r2SCAN run on Li7MoTc5O24 in Pmn21 finished: atomic volume = 12.8 Å3/atom
r2SCAN+rVV10 run on monoclinic LuSe2 in P21/c finished: atomic volume = 21.9 Å3/atom
PBE run on U3Si in Pm-3m finished: atomic volume = 19.3 Å3/atom; vs lab value: volume 20.52 Å³/atom (diffraction)
PBE run on LiGaS2 in Pna21 finished: atomic volume = 20.6 Å3/atom; vs lab value: volume 19.90 Å³/atom (diffraction)
r2SCAN+rVV10 run on NaBaAs in Pnma finished: atomic volume = 29.6 Å3/atom
r2SCAN+rVV10 run on tetragonal Rb3Ag2Cl7 in I4/mmm finished: atomic volume = 27.6 Å3/atom
r2SCAN run on hexagonal TaB3 in P-62m finished: atomic volume = 8.5 Å3/atom
r2SCAN+rVV10 run on orthorhombic KCN in Imm2 finished: atomic volume = 22.0 Å3/atom
PBE run on Cs3RbAu4 in Pm-3m finished: atomic volume = 49.9 Å3/atom
r2SCAN run on monoclinic SrCdOsO5 in C2/c finished: atomic volume = 13.6 Å3/atom
HSE06 run on orthorhombic BaTm2S4 in Pnma finished: atomic volume = 24.9 Å3/atom
r2SCAN+rVV10 run on tetragonal HfCl2F2 in I4/mmm finished: atomic volume = 23.8 Å3/atom
r2SCAN run on InOsO4 in P-421m finished: atomic volume = 11.8 Å3/atom
r2SCAN+rVV10 run on rhombohedral Tl3PS3 in R3m finished: atomic volume = 25.6 Å3/atom
HSE06 run on orthorhombic LuCuS2 in Pnma finished: atomic volume = 20.1 Å3/atom; vs lab value: volume 20.06 Å³/atom (diffraction)
HSE06 run on K2FeIO6 in Fm-3m finished: atomic volume = 12.0 Å3/atom
r2SCAN run on K3Ag2CrTe3 in P4/nmm finished: atomic volume = 30.2 Å3/atom
r2SCAN+rVV10 run on tetragonal Cs2PtI2Cl4 in I4/mmm finished: atomic volume = 32.3 Å3/atom
r2SCAN+rVV10 run on orthorhombic BaCu2O4 in Cmmm finished: atomic volume = 15.3 Å3/atom
r2SCAN run on tetragonal SrHg5In in I-4m2 finished: atomic volume = 26.3 Å3/atom
PBE run on PbCrO4 in I41/amd finished: atomic volume = 16.3 Å3/atom; vs lab value: PbCrO4 (P21/c): volume 14.62 Å³/atom (diffraction)
r2SCAN run on β-Sr2GeN2 finished: atomic volume = 18.8 Å3/atom; vs lab value: Sr2GeN2 (P42/mbc): volume 18.74 Å³/atom (diffraction)
r2SCAN run on tetragonal LiCoPdF6 in P42nm finished: atomic volume = 11.6 Å3/atom
r2SCAN run on monoclinic Sr16Pb7TiO32 in P2/m finished: atomic volume = 15.4 Å3/atom